{"formula": "As2OS2", "sg": "P-1", "xc": "r2SCAN+rVV10", "κph,a (300 K, r2SCAN BTE) [W/(m K)]": 1.60, "κ_lat,b (300 K, BTE, r2SCAN) [W/(m K)]": 3.10, "κL,c(300 K) from DFT (r2SCAN) + phonon BTE [W/(m K)]": 1.49, "phonon mean free path at which the normalized cumulative κL reaches 0.5 (BTE with r2SCAN, T = 300 K) [nm]": 23.1, "average lattice thermal conductivity κL at 300 K without isotope scattering (Boltzmann transport equation, r2SCAN) [W/(m K)]": 2.03, "τ_4ph⁻¹/τ_tot⁻¹ for heat-carrying modes (r2SCAN-BTE, T = 300 K) [%]": 8.0}
{"formula": "ErAsSe", "sg": "Pnma", "xc": "r2SCAN+rVV10", "remark": "without scattering by electrons; metallic, and in good metals electrons carry most of the heat; the lattice part leaves out scattering by electrons, so may be too high", "κph,a (300 K, r2SCAN BTE) [W/(m K)]": 2.81, "κ_lat,b (300 K, BTE, r2SCAN) [W/(m K)]": 8.69, "κL,c(300 K) from DFT (r2SCAN) + phonon BTE [W/(m K)]": 7.81, "average lattice thermal conductivity κL at 300 K without isotope scattering (Boltzmann transport equation, r2SCAN) [W/(m K)]": 6.59, "largest eigenvalue of κ_lat (r2SCAN, phonon BTE, T = 300 K) [W/(m K)]": 8.69}
{"formula": "Mg₃TeO₆", "sg": "R3̄", "xc": "DFT (r2SCAN)", "κph,a (300 K, r2SCAN BTE) [W/(m K)]": 8.33, "κ_lat,b (300 K, BTE, r2SCAN) [W/(m K)]": 8.33, "κL,c(300 K) from DFT (r2SCAN) + phonon BTE [W/(m K)]": 8.34, "phonon mean free path at which the normalized cumulative κL reaches 0.5 (BTE with r2SCAN, T = 300 K) [nm]": 44.3, "average lattice thermal conductivity κL at 300 K without isotope scattering (Boltzmann transport equation, r2SCAN) [W/(m K)]": 8.43, "τ_4ph⁻¹/τ_tot⁻¹ for heat-carrying modes (r2SCAN-BTE, T = 300 K) [%]": 6.0}
{"formula": "Ag₂MgGeS₄", "sg": "I4̄", "xc": "r2SCAN+rVV10", "κph,a (300 K, r2SCAN BTE) [W/(m K)]": 0.61, "κ_lat,b (300 K, BTE, r2SCAN) [W/(m K)]": 0.61, "κL,c(300 K) from DFT (r2SCAN) + phonon BTE [W/(m K)]": 0.51, "phonon mean free path at which the normalized cumulative κL reaches 0.5 (BTE with r2SCAN, T = 300 K) [nm]": 2.8, "average lattice thermal conductivity κL at 300 K without isotope scattering (Boltzmann transport equation, r2SCAN) [W/(m K)]": 0.58, "τ_4ph⁻¹/τ_tot⁻¹ for heat-carrying modes (r2SCAN-BTE, T = 300 K) [%]": 37.1}
{"formula": "ilmenite-type ZnGeO₃", "sg": "R3̄", "xc": "DFT (r2SCAN)", "κph,a (300 K, r2SCAN BTE) [W/(m K)]": 10.66, "κ_lat,b (300 K, BTE, r2SCAN) [W/(m K)]": 10.66, "κL,c(300 K) from DFT (r2SCAN) + phonon BTE [W/(m K)]": 7.02, "phonon mean free path at which the normalized cumulative κL reaches 0.5 (BTE with r2SCAN, T = 300 K) [nm]": 44.5, "average lattice thermal conductivity κL at 300 K without isotope scattering (Boltzmann transport equation, r2SCAN) [W/(m K)]": 9.61, "τ_4ph⁻¹/τ_tot⁻¹ for heat-carrying modes (r2SCAN-BTE, T = 300 K) [%]": 10.6}
{"formula": "TmCuO₂", "sg": "R3̄m", "xc": "DFT (r2SCAN)", "κph,a (300 K, r2SCAN BTE) [W/(m K)]": 20.58, "κ_lat,b (300 K, BTE, r2SCAN) [W/(m K)]": 20.58, "κL,c(300 K) from DFT (r2SCAN) + phonon BTE [W/(m K)]": 24.26, "phonon mean free path at which the normalized cumulative κL reaches 0.5 (BTE with r2SCAN, T = 300 K) [nm]": 177.3, "average lattice thermal conductivity κL at 300 K without isotope scattering (Boltzmann transport equation, r2SCAN) [W/(m K)]": 22.03, "τ_4ph⁻¹/τ_tot⁻¹ for heat-carrying modes (r2SCAN-BTE, T = 300 K) [%]": 14.2}
{"formula": "AgCuZnSnTe₄", "sg": "I4̄", "xc": "r2SCAN+rVV10", "remark": "without scattering by electrons", "κph,a (300 K, r2SCAN BTE) [W/(m K)]": 3.53, "κ_lat,b (300 K, BTE, r2SCAN) [W/(m K)]": 3.53, "κL,c(300 K) from DFT (r2SCAN) + phonon BTE [W/(m K)]": 2.94, "average lattice thermal conductivity κL at 300 K without isotope scattering (Boltzmann transport equation, r2SCAN) [W/(m K)]": 3.37, "largest eigenvalue of κ_lat (r2SCAN, phonon BTE, T = 300 K) [W/(m K)]": 3.53}
{"formula": "Al₂BiSb", "sg": "I4̄2d", "xc": "r2SCAN+rVV10", "κph,a (300 K, r2SCAN BTE) [W/(m K)]": 19.09, "κ_lat,b (300 K, BTE, r2SCAN) [W/(m K)]": 19.09, "κL,c(300 K) from DFT (r2SCAN) + phonon BTE [W/(m K)]": 16.86, "phonon mean free path at which the normalized cumulative κL reaches 0.5 (BTE with r2SCAN, T = 300 K) [nm]": 320.2, "average lattice thermal conductivity κL at 300 K without isotope scattering (Boltzmann transport equation, r2SCAN) [W/(m K)]": 18.45, "τ_4ph⁻¹/τ_tot⁻¹ for heat-carrying modes (r2SCAN-BTE, T = 300 K) [%]": 14.6}
{"formula": "MgZn₂Te₃", "sg": "Cc", "xc": "r2SCAN+rVV10", "κph,a (300 K, r2SCAN BTE) [W/(m K)]": 12.10, "κ_lat,b (300 K, BTE, r2SCAN) [W/(m K)]": 11.03, "κL,c(300 K) from DFT (r2SCAN) + phonon BTE [W/(m K)]": 11.95, "phonon mean free path at which the normalized cumulative κL reaches 0.5 (BTE with r2SCAN, T = 300 K) [nm]": 355.3, "average lattice thermal conductivity κL at 300 K without isotope scattering (Boltzmann transport equation, r2SCAN) [W/(m K)]": 11.90, "τ_4ph⁻¹/τ_tot⁻¹ for heat-carrying modes (r2SCAN-BTE, T = 300 K) [%]": 22.0}
{"formula": "Sc2GeI2", "sg": "R-3m", "xc": "r2SCAN+rVV10", "κph,a (300 K, r2SCAN BTE) [W/(m K)]": 8.07, "κ_lat,b (300 K, BTE, r2SCAN) [W/(m K)]": 8.07, "κL,c(300 K) from DFT (r2SCAN) + phonon BTE [W/(m K)]": 0.89, "phonon mean free path at which the normalized cumulative κL reaches 0.5 (BTE with r2SCAN, T = 300 K) [nm]": 48.6, "average lattice thermal conductivity κL at 300 K without isotope scattering (Boltzmann transport equation, r2SCAN) [W/(m K)]": 5.70, "τ_4ph⁻¹/τ_tot⁻¹ for heat-carrying modes (r2SCAN-BTE, T = 300 K) [%]": 5.9}
{"formula": "β-BiAsO₄", "xc": "DFT (r2SCAN)", "κph,a (300 K, r2SCAN BTE) [W/(m K)]": 2.92, "κ_lat,b (300 K, BTE, r2SCAN) [W/(m K)]": 2.92, "κL,c(300 K) from DFT (r2SCAN) + phonon BTE [W/(m K)]": 1.96, "phonon mean free path at which the normalized cumulative κL reaches 0.5 (BTE with r2SCAN, T = 300 K) [nm]": 5.6, "average lattice thermal conductivity κL at 300 K without isotope scattering (Boltzmann transport equation, r2SCAN) [W/(m K)]": 2.60, "τ_4ph⁻¹/τ_tot⁻¹ for heat-carrying modes (r2SCAN-BTE, T = 300 K) [%]": 10.8}
{"formula": "Ga₂BiP", "sg": "I4̄2d", "xc": "r2SCAN+rVV10", "κph,a (300 K, r2SCAN BTE) [W/(m K)]": 13.10, "κ_lat,b (300 K, BTE, r2SCAN) [W/(m K)]": 13.10, "κL,c(300 K) from DFT (r2SCAN) + phonon BTE [W/(m K)]": 10.78, "phonon mean free path at which the normalized cumulative κL reaches 0.5 (BTE with r2SCAN, T = 300 K) [nm]": 238.4, "average lattice thermal conductivity κL at 300 K without isotope scattering (Boltzmann transport equation, r2SCAN) [W/(m K)]": 12.47, "τ_4ph⁻¹/τ_tot⁻¹ for heat-carrying modes (r2SCAN-BTE, T = 300 K) [%]": 12.9}
{"formula": "fergusonite LuNbO4", "sg": "C2/c", "xc": "DFT (r2SCAN)", "κph,a (300 K, r2SCAN BTE) [W/(m K)]": 5.43, "κ_lat,b (300 K, BTE, r2SCAN) [W/(m K)]": 4.04, "κL,c(300 K) from DFT (r2SCAN) + phonon BTE [W/(m K)]": 5.29, "phonon mean free path at which the normalized cumulative κL reaches 0.5 (BTE with r2SCAN, T = 300 K) [nm]": 19.7, "average lattice thermal conductivity κL at 300 K without isotope scattering (Boltzmann transport equation, r2SCAN) [W/(m K)]": 4.95, "τ_4ph⁻¹/τ_tot⁻¹ for heat-carrying modes (r2SCAN-BTE, T = 300 K) [%]": 7.0}
{"formula": "Cu₂CdSiTeS₃", "sg": "Cm", "xc": "r2SCAN+rVV10", "κph,a (300 K, r2SCAN BTE) [W/(m K)]": 3.81, "κ_lat,b (300 K, BTE, r2SCAN) [W/(m K)]": 3.38, "κL,c(300 K) from DFT (r2SCAN) + phonon BTE [W/(m K)]": 3.41, "phonon mean free path at which the normalized cumulative κL reaches 0.5 (BTE with r2SCAN, T = 300 K) [nm]": 147.8, "average lattice thermal conductivity κL at 300 K without isotope scattering (Boltzmann transport equation, r2SCAN) [W/(m K)]": 3.48, "τ_4ph⁻¹/τ_tot⁻¹ for heat-carrying modes (r2SCAN-BTE, T = 300 K) [%]": 15.0}
{"formula": "GaN", "xc": "DFT (r2SCAN)", "κph,a (300 K, r2SCAN BTE) [W/(m K)]": 229.82, "κ_lat,b (300 K, BTE, r2SCAN) [W/(m K)]": 229.82, "κL,c(300 K) from DFT (r2SCAN) + phonon BTE [W/(m K)]": 232.45, "phonon mean free path at which the normalized cumulative κL reaches 0.5 (BTE with r2SCAN, T = 300 K) [nm]": 356.2, "average lattice thermal conductivity κL at 300 K without isotope scattering (Boltzmann transport equation, r2SCAN) [W/(m K)]": 314.80, "τ_4ph⁻¹/τ_tot⁻¹ for heat-carrying modes (r2SCAN-BTE, T = 300 K) [%]": 5.7, "experiment": "thermal conductivity 2 W/(cm K) (single crystal, 1e+18 carriers per cm³, in the basal plane, 298 K, n-type, laser flash), thermal conductivity 2 W/(cm K) (single crystal, 1e+18 carriers per cm³, along c, 298 K, n-type, laser flash)"}
{"formula": "CdGeP₂ chalcopyrite", "xc": "DFT (r2SCAN)", "κph,a (300 K, r2SCAN BTE) [W/(m K)]": 13.97, "κ_lat,b (300 K, BTE, r2SCAN) [W/(m K)]": 13.97, "κL,c(300 K) from DFT (r2SCAN) + phonon BTE [W/(m K)]": 13.97, "phonon mean free path at which the normalized cumulative κL reaches 0.5 (BTE with r2SCAN, T = 300 K) [nm]": 339.4, "average lattice thermal conductivity κL at 300 K without isotope scattering (Boltzmann transport equation, r2SCAN) [W/(m K)]": 14.46, "τ_4ph⁻¹/τ_tot⁻¹ for heat-carrying modes (r2SCAN-BTE, T = 300 K) [%]": 12.0, "experiment": "thermal conductivity 0.11 W/(cm K), or 11 W/(m K) (polycrystal, 298.2 K, n-type, stoichiometric), thermal conductivity 11 W/(m K) (chalcopyrite, 300 K)"}
{"formula": "Ge₈Te₇S", "sg": "R3m", "xc": "r2SCAN+rVV10", "κph,a (300 K, r2SCAN BTE) [W/(m K)]": 2.13, "κ_lat,b (300 K, BTE, r2SCAN) [W/(m K)]": 2.13, "κL,c(300 K) from DFT (r2SCAN) + phonon BTE [W/(m K)]": 1.37, "phonon mean free path at which the normalized cumulative κL reaches 0.5 (BTE with r2SCAN, T = 300 K) [nm]": 16.5, "average lattice thermal conductivity κL at 300 K without isotope scattering (Boltzmann transport equation, r2SCAN) [W/(m K)]": 1.90, "τ_4ph⁻¹/τ_tot⁻¹ for heat-carrying modes (r2SCAN-BTE, T = 300 K) [%]": 9.6}
{"formula": "MgCdS₂", "sg": "P4̄m2", "xc": "DFT (r2SCAN)", "κph,a (300 K, r2SCAN BTE) [W/(m K)]": 13.06, "κ_lat,b (300 K, BTE, r2SCAN) [W/(m K)]": 13.06, "κL,c(300 K) from DFT (r2SCAN) + phonon BTE [W/(m K)]": 9.69, "phonon mean free path at which the normalized cumulative κL reaches 0.5 (BTE with r2SCAN, T = 300 K) [nm]": 96.4, "average lattice thermal conductivity κL at 300 K without isotope scattering (Boltzmann transport equation, r2SCAN) [W/(m K)]": 12.29, "τ_4ph⁻¹/τ_tot⁻¹ for heat-carrying modes (r2SCAN-BTE, T = 300 K) [%]": 14.3}
{"formula": "In₃GaP₄", "sg": "P4̄3m", "xc": "r2SCAN+rVV10", "κph,a (300 K, r2SCAN BTE) [W/(m K)]": 47.47, "κ_lat,b (300 K, BTE, r2SCAN) [W/(m K)]": 47.47, "κL,c(300 K) from DFT (r2SCAN) + phonon BTE [W/(m K)]": 47.47, "phonon mean free path at which the normalized cumulative κL reaches 0.5 (BTE with r2SCAN, T = 300 K) [nm]": 450.2, "average lattice thermal conductivity κL at 300 K without isotope scattering (Boltzmann transport equation, r2SCAN) [W/(m K)]": 48.22, "τ_4ph⁻¹/τ_tot⁻¹ for heat-carrying modes (r2SCAN-BTE, T = 300 K) [%]": 26.5}
{"formula": "Cd₂SnSiN₄", "sg": "Pmn2₁", "xc": "DFT (r2SCAN)", "κph,a (300 K, r2SCAN BTE) [W/(m K)]": 23.60, "κ_lat,b (300 K, BTE, r2SCAN) [W/(m K)]": 16.77, "κL,c(300 K) from DFT (r2SCAN) + phonon BTE [W/(m K)]": 21.21, "phonon mean free path at which the normalized cumulative κL reaches 0.5 (BTE with r2SCAN, T = 300 K) [nm]": 202.3, "average lattice thermal conductivity κL at 300 K without isotope scattering (Boltzmann transport equation, r2SCAN) [W/(m K)]": 21.72, "τ_4ph⁻¹/τ_tot⁻¹ for heat-carrying modes (r2SCAN-BTE, T = 300 K) [%]": 5.4}
{"formula": "Bi2Fe4O9", "sg": "Pbam", "xc": "DFT (r2SCAN)", "remark": "without scattering by spins", "κph,a (300 K, r2SCAN BTE) [W/(m K)]": 3.15, "κ_lat,b (300 K, BTE, r2SCAN) [W/(m K)]": 3.73, "κL,c(300 K) from DFT (r2SCAN) + phonon BTE [W/(m K)]": 3.84, "average lattice thermal conductivity κL at 300 K without isotope scattering (Boltzmann transport equation, r2SCAN) [W/(m K)]": 3.59, "largest eigenvalue of κ_lat (r2SCAN, phonon BTE, T = 300 K) [W/(m K)]": 3.84}
{"formula": "Sn₂SiTe₆", "sg": "C2/c", "xc": "r2SCAN+rVV10", "κph,a (300 K, r2SCAN BTE) [W/(m K)]": 0.64, "κ_lat,b (300 K, BTE, r2SCAN) [W/(m K)]": 0.45, "κL,c(300 K) from DFT (r2SCAN) + phonon BTE [W/(m K)]": 0.43, "phonon mean free path at which the normalized cumulative κL reaches 0.5 (BTE with r2SCAN, T = 300 K) [nm]": 17.7, "average lattice thermal conductivity κL at 300 K without isotope scattering (Boltzmann transport equation, r2SCAN) [W/(m K)]": 0.52, "τ_4ph⁻¹/τ_tot⁻¹ for heat-carrying modes (r2SCAN-BTE, T = 300 K) [%]": 13.8}
{"formula": "CaSnO₃", "sg": "R3̄", "xc": "r2SCAN+rVV10", "κph,a (300 K, r2SCAN BTE) [W/(m K)]": 14.61, "κ_lat,b (300 K, BTE, r2SCAN) [W/(m K)]": 14.61, "κL,c(300 K) from DFT (r2SCAN) + phonon BTE [W/(m K)]": 10.15, "phonon mean free path at which the normalized cumulative κL reaches 0.5 (BTE with r2SCAN, T = 300 K) [nm]": 79.7, "average lattice thermal conductivity κL at 300 K without isotope scattering (Boltzmann transport equation, r2SCAN) [W/(m K)]": 13.33, "τ_4ph⁻¹/τ_tot⁻¹ for heat-carrying modes (r2SCAN-BTE, T = 300 K) [%]": 3.2, "experiment": "CaSnO3 (Pnma): thermal conductivity 0.03 W/(cm K), or 3 W/(m K) (ceramic, 337.4 K, sample density 5.08 g/cm3, water absorption 0.57%, longitudinal heat flow), thermal conductivity 0.0302 W/(cm K) (ceramic, 317.9 K, sample density 5.08 g/cm3, water absorption 0.57%, longitudinal heat flow)"}
{"formula": "MgInAlSe₄", "sg": "I4̄", "xc": "r2SCAN+rVV10", "κph,a (300 K, r2SCAN BTE) [W/(m K)]": 4.79, "κ_lat,b (300 K, BTE, r2SCAN) [W/(m K)]": 4.79, "κL,c(300 K) from DFT (r2SCAN) + phonon BTE [W/(m K)]": 7.01, "phonon mean free path at which the normalized cumulative κL reaches 0.5 (BTE with r2SCAN, T = 300 K) [nm]": 93.4, "average lattice thermal conductivity κL at 300 K without isotope scattering (Boltzmann transport equation, r2SCAN) [W/(m K)]": 5.64, "τ_4ph⁻¹/τ_tot⁻¹ for heat-carrying modes (r2SCAN-BTE, T = 300 K) [%]": 9.0}
{"formula": "Cu2B2Te3Se", "sg": "C2", "xc": "DFT (r2SCAN)", "κph,a (300 K, r2SCAN BTE) [W/(m K)]": 8.88, "κ_lat,b (300 K, BTE, r2SCAN) [W/(m K)]": 7.97, "κL,c(300 K) from DFT (r2SCAN) + phonon BTE [W/(m K)]": 8.89, "phonon mean free path at which the normalized cumulative κL reaches 0.5 (BTE with r2SCAN, T = 300 K) [nm]": 118.9, "average lattice thermal conductivity κL at 300 K without isotope scattering (Boltzmann transport equation, r2SCAN) [W/(m K)]": 8.89, "τ_4ph⁻¹/τ_tot⁻¹ for heat-carrying modes (r2SCAN-BTE, T = 300 K) [%]": 6.5}
{"formula": "Ga₅SnSb₃Te", "sg": "P1", "xc": "r2SCAN+rVV10", "κph,a (300 K, r2SCAN BTE) [W/(m K)]": 13.26, "κ_lat,b (300 K, BTE, r2SCAN) [W/(m K)]": 13.98, "κL,c(300 K) from DFT (r2SCAN) + phonon BTE [W/(m K)]": 13.87, "phonon mean free path at which the normalized cumulative κL reaches 0.5 (BTE with r2SCAN, T = 300 K) [nm]": 209.6, "average lattice thermal conductivity κL at 300 K without isotope scattering (Boltzmann transport equation, r2SCAN) [W/(m K)]": 14.05, "τ_4ph⁻¹/τ_tot⁻¹ for heat-carrying modes (r2SCAN-BTE, T = 300 K) [%]": 11.7}
{"formula": "BeP₂", "sg": "C2/c", "xc": "DFT (r2SCAN)", "κph,a (300 K, r2SCAN BTE) [W/(m K)]": 90.86, "κ_lat,b (300 K, BTE, r2SCAN) [W/(m K)]": 89.13, "κL,c(300 K) from DFT (r2SCAN) + phonon BTE [W/(m K)]": 78.87, "phonon mean free path at which the normalized cumulative κL reaches 0.5 (BTE with r2SCAN, T = 300 K) [nm]": 375.2, "average lattice thermal conductivity κL at 300 K without isotope scattering (Boltzmann transport equation, r2SCAN) [W/(m K)]": 85.54, "τ_4ph⁻¹/τ_tot⁻¹ for heat-carrying modes (r2SCAN-BTE, T = 300 K) [%]": 4.8}
{"formula": "MgAl₂GeN₄", "sg": "I4̄2m", "xc": "DFT (r2SCAN)", "κph,a (300 K, r2SCAN BTE) [W/(m K)]": 93.58, "κ_lat,b (300 K, BTE, r2SCAN) [W/(m K)]": 93.58, "κL,c(300 K) from DFT (r2SCAN) + phonon BTE [W/(m K)]": 90.02, "phonon mean free path at which the normalized cumulative κL reaches 0.5 (BTE with r2SCAN, T = 300 K) [nm]": 192.6, "average lattice thermal conductivity κL at 300 K without isotope scattering (Boltzmann transport equation, r2SCAN) [W/(m K)]": 104.74, "τ_4ph⁻¹/τ_tot⁻¹ for heat-carrying modes (r2SCAN-BTE, T = 300 K) [%]": 1.4}
{"formula": "Ga₃AlO₆", "sg": "P1̄", "xc": "DFT (r2SCAN)", "κph,a (300 K, r2SCAN BTE) [W/(m K)]": 17.37, "κ_lat,b (300 K, BTE, r2SCAN) [W/(m K)]": 13.87, "κL,c(300 K) from DFT (r2SCAN) + phonon BTE [W/(m K)]": 16.86, "phonon mean free path at which the normalized cumulative κL reaches 0.5 (BTE with r2SCAN, T = 300 K) [nm]": 100.5, "average lattice thermal conductivity κL at 300 K without isotope scattering (Boltzmann transport equation, r2SCAN) [W/(m K)]": 15.89, "τ_4ph⁻¹/τ_tot⁻¹ for heat-carrying modes (r2SCAN-BTE, T = 300 K) [%]": 3.0}
{"formula": "X2-Y₂SiO₅", "sg": "C2/c", "xc": "DFT (r2SCAN)", "κph,a (300 K, r2SCAN BTE) [W/(m K)]": 3.70, "κ_lat,b (300 K, BTE, r2SCAN) [W/(m K)]": 3.96, "κL,c(300 K) from DFT (r2SCAN) + phonon BTE [W/(m K)]": 3.66, "phonon mean free path at which the normalized cumulative κL reaches 0.5 (BTE with r2SCAN, T = 300 K) [nm]": 27.4, "average lattice thermal conductivity κL at 300 K without isotope scattering (Boltzmann transport equation, r2SCAN) [W/(m K)]": 3.76, "τ_4ph⁻¹/τ_tot⁻¹ for heat-carrying modes (r2SCAN-BTE, T = 300 K) [%]": 7.1, "experiment": "thermal conductivity 1.95 W/(m K) (polycrystal, 295 K, hot disk), thermal conductivity 3.5 W/(m K) (polycrystal, 295 K, approximate measured value quoted from Tian 2016)"}
{"formula": "CuAu-type CuInS₂", "xc": "DFT (r2SCAN)", "κph,a (300 K, r2SCAN BTE) [W/(m K)]": 10.00, "κ_lat,b (300 K, BTE, r2SCAN) [W/(m K)]": 10.00, "κL,c(300 K) from DFT (r2SCAN) + phonon BTE [W/(m K)]": 8.54, "phonon mean free path at which the normalized cumulative κL reaches 0.5 (BTE with r2SCAN, T = 300 K) [nm]": 174.9, "average lattice thermal conductivity κL at 300 K without isotope scattering (Boltzmann transport equation, r2SCAN) [W/(m K)]": 9.57, "τ_4ph⁻¹/τ_tot⁻¹ for heat-carrying modes (r2SCAN-BTE, T = 300 K) [%]": 22.8, "experiment": "CuInS2 (chalcopyrite, I-42d): thermal conductivity 0.037 W/(cm K)"}
{"formula": "IrSbSe₄", "sg": "C2/m", "xc": "r2SCAN+rVV10", "κph,a (300 K, r2SCAN BTE) [W/(m K)]": 6.45, "κ_lat,b (300 K, BTE, r2SCAN) [W/(m K)]": 25.80, "κL,c(300 K) from DFT (r2SCAN) + phonon BTE [W/(m K)]": 23.51, "phonon mean free path at which the normalized cumulative κL reaches 0.5 (BTE with r2SCAN, T = 300 K) [nm]": 68.2, "average lattice thermal conductivity κL at 300 K without isotope scattering (Boltzmann transport equation, r2SCAN) [W/(m K)]": 17.41, "τ_4ph⁻¹/τ_tot⁻¹ for heat-carrying modes (r2SCAN-BTE, T = 300 K) [%]": 4.6}